Simulation summary

With r2SCAN+U, we obtain for Na5Co2F12 (space group P-1) (remark: the magnetic order is undecided) a maximum local magnetic moment of 0.88 μB, a volume magnetization μ0M of 0.05 T and an energy change from FM to the most stable non-FM ordering of 0.0 meV per magnetic atom.
Calculations on AgPbF6 (space group P-1) with HSE06 yield a maximum local magnetic moment of 0.65 μB, a volume magnetization μ0M of 0.00 T and an energy change from FM to the most stable non-FM ordering of -3 meV per magnetic atom.
Calculations on FeRuAl2 (space group I4/mmm) with r2SCAN yield a maximum local magnetic moment of 1.84 μB, a volume magnetization μ0M of 0.00 T, an absolute value of the spin polarization at EF of 0.0 % and an energy change from FM to the most stable non-FM ordering of -50 meV per magnetic atom.
Calculations on W2HBr5 (space group Ama2) with r2SCAN+U+rVV10 yield a maximum local magnetic moment of 1.05 μB, a volume magnetization μ0M of 0.00 T and an energy change from FM to the most stable non-FM ordering of -808.1 meV per magnetic atom.
With r2SCAN+U, we obtain for Tl2ZnCrF6 (space group P4/mmm) a maximum local magnetic moment of 3.17 μB, a volume magnetization μ0M of 0.00 T and an energy change from FM to the most stable non-FM ordering of -8 meV per magnetic atom.
Calculations on Cs2MnO3 (space group C2) with r2SCAN+U (remark: the magnetic order is undecided) yield a maximum local magnetic moment of 2.39 μB, a volume magnetization μ0M of 0.26 T and an energy change from FM to the most stable non-FM ordering of 0.0 meV per magnetic atom.
Calculations on Tl2EuF8 (space group I4/mmm) with r2SCAN+rVV10 (remark: the magnetic order is undecided) yield a maximum local magnetic moment of 6.20 μB, a volume magnetization μ0M of 0.45 T, an absolute value of the spin polarization at EF of 82 % and an energy change from FM to the most stable non-FM ordering of 0.0 meV per magnetic atom.
Calculations on TiClF2 (space group Cm) with r2SCAN+U (remark: the magnetic order is undecided) yield a maximum local magnetic moment of 0.70 μB, a volume magnetization μ0M of 0.17 T and an energy change from FM to the most stable non-FM ordering of 0.1 meV per magnetic atom.
Experiment gives InCrO3 (Pnma) an ordered moment of 2.5 μB (for Cr, 1.5 K, neutron powder diffraction). Calculations on InCrO3 (space group Pnma) with r2SCAN yield a maximum local magnetic moment of 2.38 μB, a volume magnetization μ0M of 0.00 T and an energy change from FM to the most stable non-FM ordering of -23 meV per magnetic atom.
With r2SCAN, we obtain for RbCrCl2 (space group P4/mmm) a maximum local magnetic moment of 3.70 μB, a volume magnetization μ0M of 0.00 T and an energy change from FM to the most stable non-FM ordering of -104 meV per magnetic atom.
With PBE, we obtain for Ca5Sb3 (space group I4/mcm) a maximum local magnetic moment of 0.05 μB, a volume magnetization μ0M of 0.04 T, an absolute value of the spin polarization at EF of 17 % and an energy change from FM to the most stable non-FM ordering of 20 meV per magnetic atom.
With r2SCAN, we obtain for MnZnSi2As4 (space group Pmc21) a maximum local magnetic moment of 4.05 μB, a volume magnetization μ0M of 0.00 T and an energy change from FM to the most stable non-FM ordering of -166.3 meV per magnetic atom.
Calculations on SrCuSi2O6 (space group P-1) with r2SCAN yield a maximum local magnetic moment of 0.69 μB, a volume magnetization μ0M of 0.00 T and an energy change from FM to the most stable non-FM ordering of -4 meV per magnetic atom.
Calculations on GdVB4 (space group Cmmm) with r2SCAN yield a maximum local magnetic moment of 6.96 μB, a volume magnetization μ0M of 1.32 T, an absolute value of the spin polarization at EF of 23 % and an energy change from FM to the most stable non-FM ordering of 5 meV per magnetic atom.
Calculations on Li4MnO3 (space group Imm2) with r2SCAN yield a maximum local magnetic moment of 3.64 μB, a volume magnetization μ0M of 0.00 T and an energy change from FM to the most stable non-FM ordering of -122 meV per magnetic atom.
Calculations on W2HI2Br3 (space group Ama2) with r2SCAN+U+rVV10 yield a maximum local magnetic moment of 1.03 μB, a volume magnetization μ0M of 0.00 T and an energy change from FM to the most stable non-FM ordering of -418 meV per magnetic atom.
As measured, ScFe2 (P63/mmc) has a net moment of 0.967 μB/atom (at 4.2 K, by magnetometry). Calculations on MgCu2-type ScFe2 with r2SCAN yield a maximum local magnetic moment of 2.46 μB, a volume magnetization μ0M of 0.89 T, an absolute value of the spin polarization at EF of 30 % and an energy change from FM to the most stable non-FM ordering of 151 meV per magnetic atom.
Calculations on Gd6CoBi2 (space group P-62m) with r2SCAN yield a maximum local magnetic moment of 7.54 μB, a volume magnetization μ0M of 2.16 T and an absolute value of the spin polarization at EF of 7 %.
With r2SCAN, we obtain for Mn2Cu (space group I4/mmm) a maximum local magnetic moment of 3.72 μB, a volume magnetization μ0M of 0.00 T, an absolute value of the spin polarization at EF of 0.0 % and an energy change from FM to the most stable non-FM ordering of -329.3 meV per magnetic atom.
Calculations on Ca2Mn3Nb2O12 (space group R3) with r2SCAN (remark: the magnetic order is undecided) yield a maximum local magnetic moment of 4.04 μB, a volume magnetization μ0M of 0.05 T and an energy change from FM to the most stable non-FM ordering of -29 meV per magnetic atom.
Calculations on CeCo3P2 (space group P6/mmm) with r2SCAN (remark: the magnetic order is undecided) yield a maximum local magnetic moment of 0.90 μB, a volume magnetization μ0M of 0.10 T and an absolute value of the spin polarization at EF of 52 %.
With r2SCAN, we obtain for MnFeN2 (space group F-43m) a maximum local magnetic moment of 3.03 μB, a volume magnetization μ0M of 0.00 T and an absolute value of the spin polarization at EF of 0.0 %.
Calculations on orthorhombic perovskite CaCoO3 (space group Pnma) with r2SCAN yield a maximum local magnetic moment of 2.03 μB, a volume magnetization μ0M of 0.00 T, an absolute value of the spin polarization at EF of 0.0 % and an energy change from FM to the most stable non-FM ordering of -10 meV per magnetic atom.
Calculations on MnTcO3 (space group R32) with r2SCAN+U yield a maximum local magnetic moment of 4.09 μB, a volume magnetization μ0M of 0.00 T and an energy change from FM to the most stable non-FM ordering of -186.7 meV per magnetic atom.